Crystal & Space group & System & experimental value & Method & Remark & Bulk elastic modulus [GPa] \\
\hline
CsCl-type LiAg & Pm-3m & - & - & PET-OMAD-S (machine-learned potential) & - & 48 \\
YSc3Al3N7 & R3m & - & - & PET-OMAD-S (machine-learned potential) & - & 208 \\
CoPtNi2Si4 & Pm & - & - & PET-OMat-S (machine-learned potential) & - & 174 \\
ordered Sn0.25Ge0.75Se0.5Te0.5 & C2/m & - & - & MACE-MPA-0 (machine-learned potential) & - & 50 \\
Ag (silver) & - & - & bulk modulus 100 GPa (approximate value) & EAM (force field) & - & 104 \\
Ag3In3Sb2 & Pmm2 & - & - & MACE-MPA-0 (machine-learned potential) & - & 39 \\
MgCd2O3 & P3m1 & - & - & GGA-PBE & - & 96 \\
TiSiN2O & Cc & - & - & SevenNet-l3i5 (machine-learned potential) & - & 116 \\
LaGaB2O6 & R3 & - & - & GGA-PBE & - & 101 \\
NaScMn4As4 & C2/m & - & - & MACE-MPA-0 (machine-learned potential) & - & 68 \\
CdSe & P63/mmc & - & CdSe (P63mc): bulk modulus 54 GPa (polycrystal, 298 K) & PET-MAD-S 1.6 (machine-learned potential) & - & 52 \\
RbSrInP2 & P-4m2 & - & - & PET-MAD-S 1.6 (machine-learned potential) & - & 20 \\
Ni3SeO6 & R3 & - & - & PET-OMat-S (machine-learned potential) & - & 160 \\
ordered In0.25Ga0.25Al0.5Sb0.25As0.75 & Amm2 & - & - & MACE-MPA-0 (machine-learned potential) & - & 60 \\
fluorite titanium dioxide & - & - & TiO2 (rutile, P42/mnm): bulk modulus 210 GPa & GGA-PBEsol & - & 270 \\
CdTiO2Se & P4/mmm & - & - & RPBE & - & 98 \\
Ir3Si & Pm-3m & - & - & GGA-PBE & - & 301 \\
In2GaSb3 & Imm2 & - & - & PET-MAD-S 1.6 (machine-learned potential) & - & 44 \\
CsKCl2 & R-3m & at 2 GPa & - & PET-OMAD-S (machine-learned potential) & - & 25 \\
ordered Ge0.9Si0.1 & R3m & - & - & GFN1-xTB (tight binding) & - & 69 \\
PdAl & R-3m & keeping the AuAl lattice & - & SevenNet-0 (machine-learned potential) & - & 72 \\
AuNiPdSn & P3m1 & - & - & PET-OMat-S (machine-learned potential) & - & 98 \\
In4PSb3 & Pmm2 & - & - & r²SCAN & - & 48 \\
AlN (aluminum nitride) & P6_3/mmc & - & AlN (wurtzite, P63mc): bulk modulus 208 GPa (powder, high-pressure XRD) & MACE-MPA-0 (machine-learned potential) & - & 274 \\
rock-salt lanthanum phosphide & Fm-3m & - & bulk modulus 67 GPa & r²SCAN & - & 76 \\
AgTiAl2 & P-6m2 & - & - & EAM (force field) & doubtful: it relaxed to a cell whose proportions differ from the given one's by over 8% & 87 \\
Cu3Au-type PtNi3 & - & - & - & GGA-PBE & - & 204 \\
WVN2 & P3m1 & - & - & PET-OMat-S (machine-learned potential) & - & 352 \\
ordered Ge0.5Si0.5O2 & F-43m & - & - & AM05 & - & 122 \\
GaP (gallium phosphide) & I4mm & at p = 1.5 GPa & GaP (F-43m) at ambient pressure: bulk modulus 88.8 GPa & rVV10 & - & 79 \\
MgCo5O6 & Cm & - & - & rigid-ion Morse (force field) & - & 117 \\
ordered In0.25Ga0.375Sc0.375N & Pm & - & - & PET-OMAD-S (machine-learned potential) & - & 145 \\